{"formula": "ordered Ga₀.₅Al₀.₅As₀.₅Sb₀.₅", "sg": "R3m", "case": "(10-10) plane strained biaxially by -1%", "xc": "GGA-PBE", "remark": "without LO-TO splitting", "ω_max(Γ) [cm⁻¹]": 320}
{"formula": "Ga₂O₃", "sg": "P3₁21", "xc": "GGA-PBEsol", "remark": "without LO-TO splitting", "ω_max(Γ) [cm⁻¹]": 799, "experiment": "Ga2O3 (β, C2/m): highest zone-centre phonon 772 cm⁻¹ (298 K, Ag(10), highest Raman-active mode)"}
{"formula": "TiGeO₄", "sg": "F-43m", "xc": "GGA-PBEsol", "remark": "without LO-TO splitting", "ω_max(Γ) [cm⁻¹]": 1018}
{"formula": "LiRhIn2", "sg": "Fm-3m", "xc": "r²SCAN", "remark": "without LO-TO splitting", "ω_max(Γ) [cm⁻¹]": 333}
{"formula": "TiMo₃C₄", "sg": "P3m1", "xc": "PET-OMat-S (machine-learned potential)", "remark": "without LO-TO splitting", "ω_max(Γ) [cm⁻¹]": 672}
{"formula": "Ge3C5", "sg": "P-43m", "case": "on the lattice of Si3C5", "xc": "PET-OMAD-S (machine-learned potential)", "remark": "without LO-TO splitting", "ω_max(Γ) [cm⁻¹]": 938}
{"formula": "β-GaSe", "sg": "P6₃/mmc", "case": "(0001) plane strained biaxially by +1.6%, remaining dimensions unchanged", "xc": "PET-OMat-S+D3(BJ) (machine-learned potential)", "remark": "without LO-TO splitting", "ω_max(Γ) [cm⁻¹]": 293, "experiment": "unstrained GaSe (hexagonal layered (beta), P63/mmc): highest zone-centre phonon 306.4 cm⁻¹ (single crystal, Raman scattering)"}
{"formula": "Sn₆SSe₃Te₂", "sg": "C2/m", "xc": "PET-MAD-S 1.6 (machine-learned potential)", "remark": "without LO-TO splitting", "ω_max(Γ) [cm⁻¹]": 153}